Cu3BrI2 (space group Imm2), (100) surface, 8.5 Å film; PW91 (remark: doubtful: it includes the strain energy of another functional's geometry); E_surf 0.12 J m-2
orthorhombic Ta₂VNbO₁₀ (space group Amm2, orthorhombic); RPBE (remark: doubtful: it includes the strain energy of another functional's geometry); heat of formation -2.51 eV/atom
WMoC2 (space group Imm2), (100) surface, 5.8 Å film; PBE; WF 4.44 eV
δ-TiN; PBE (remark: doubtful: it includes the strain energy of another functional's geometry); heat of formation -1.73 eV/atom; vs experiment: formation enthalpy = -338.1 kJ/mol, or -1.752 eV/atom (298 K)